At the LDA level, BaEr2CuO5 [Pnma] shows an ion-clamped dielectric constant of 8.64.

At the BEEF-vdW level, LiFePO₄ [Pnma] shows an atomic volume of 10.8 Å^3/atom. Measurements on it find a volume of 10.40 Å³/atom (293 K, diffraction).

At the revPBE level, rock-salt CrN [Fm-3m] shows a heat of formation of -0.36 eV atom⁻¹. As measured, it has a formation enthalpy of -123.1 kJ/mol, or -0.6379 eV/atom (298 K).

According to r2SCAN with independent particles and HSE06's gap, where absorption reaches 1 per μm, zinc-blende SiC (using the r²SCAN-relaxed structure) (remark: by direct transitions alone, 3.49 eV above the indirect gap) has a computed optical gap of 5.72 eV. In the lab, it shows a band gap of 2.36 eV (3C, 300 K).

At the vdW-DF2 level, tetragonal TbPO₄ shows an effective isotropic shear modulus μ of 59.4 GPa, an aggregate Young's modulus of 155 GPa, an orientation-averaged Poisson's ratio of 0.307, a stiffness matrix element C11 of 253 GPa, a stiffness matrix element C12 of 24.7 GPa and a stiffness matrix element C13 of 88.7 GPa.

According to revPBE, cubic GeTe [Fm-3m] has an atomic volume of 27.8 Å^3/atom. Measurements on it find a volume of 27.16 Å³/atom (diffraction).

At the revPBE+D3 level, NaCrSi₂O₆ [C2/c] shows a computed lowest direct bandgap of 2.24 eV.

According to r2SCANh, Ru2MnGe [Fm-3m] has a heat of formation of -0.40 eV atom⁻¹.

At the r²SCAN level, perovskite NaMnF₃ shows a computed lowest direct bandgap of 3.29 eV.

At the r2SCAN0 level, HgIn₂Te₄ [I-42m] shows a stiffness matrix element C33 of 39.8 GPa, a stiffness matrix element C44 of 19.4 GPa and a stiffness matrix element C66 of 27.0 GPa. Experiment gives it a C33 of 44.7 GPa (defect stannite, single crystal, ultrasonic pulse superposition), a C44 of 21.4 GPa (defect stannite, single crystal, 77 K, ultrasonic) and a C66 of 24.1 GPa (defect stannite, single crystal, 77 K, ultrasonic).

According to G0W0@PBE, delta-Er₂S₃ [P2₁/m] (using the r²SCAN-relaxed structure) (remark: 4f levels left out) has a computed bandgap energy of 2.68 eV. As measured, it has a band gap of 2.58 eV (monoclinic, single crystal).

According to LDA, wurtzite CdS [P63mc] has a stiffness matrix element C33 of 104 GPa, a stiffness matrix element C44 of 15.8 GPa and a stiffness matrix element C66 of 17.7 GPa. In experiments on CdS (P63mc), the C33 is 94.8 GPa (single crystal, 298 K), the C44 is 14.7 GPa (hexagonal, single crystal, 293 K, ultrasonic) and the C66 is 16.2 GPa (hexagonal, class 6mm).

According to HSE06+D3, Bi3(TeO6)(BO3) [P63] has an atomic volume of 13.6 Å^3/atom. When it is measured, the volume is 13.97 Å³/atom (293 K, diffraction).

According to BLYP, cubic Laves phase LaAl₂ has a length of lattice vector a of 8.289 Å. Measurements on LaAl2 (Fd-3m) find a = 8.18 Å (C15 (Cu2Mg type), diffraction).

According to HSE06, vacancy-ordered double perovskite Rb₂TeBr₆ has a computed bandgap energy of 2.67 eV. In experiments on it, the optical gap is 2.0 eV (300 K, diffuse reflectance).

According to rVV10, AlAs has a bulk modulus B of 65 GPa. Measurements on it find a bulk modulus of 77 GPa (zincblende).

At the r²SCAN level, LiBaB₉O₁₅ [R-3c] shows a length of lattice vector a of 11.041 Å and a lattice parameter c of 17.060 Å. When it is measured, a = 10.964, c = 17.033 Å (293 K, diffraction).

According to vdW-DF-cx, GdScO3 [Pnma] has a heat of formation of -3.68 eV atom⁻¹.

At the AM05 level, KEuPSe₄ [P2₁/m] shows a net magnetization of 0.99 μB per atom.

At the rVV10 level, cubic RbCaF₃ shows a stiffness matrix element C33 of 118 GPa, a stiffness matrix element C44 of 20.1 GPa and a stiffness matrix element C66 of 20.1 GPa.

According to RPBE, K4Nb6O17 [Pna21] has a heat of formation of -2.46 eV atom⁻¹.

According to vdW-DF2, monoclinic CuMnO₂ has a stiffness matrix element C33 of 300 GPa, a stiffness matrix element C44 of 31.0 GPa and a stiffness matrix element C66 of 36.0 GPa.

According to r2SCANh, Yb₂Ni₁₂P₇ [P-6] has a length of lattice vector a of 8.968 Å and a lattice parameter c of 3.614 Å. When it is measured, a = 9.051, c = 3.658 Å (diffraction).

According to BEEF-vdW, CsAg₅Te₃ [P4₂/mnm] has a computed bandgap energy of 0.13 eV.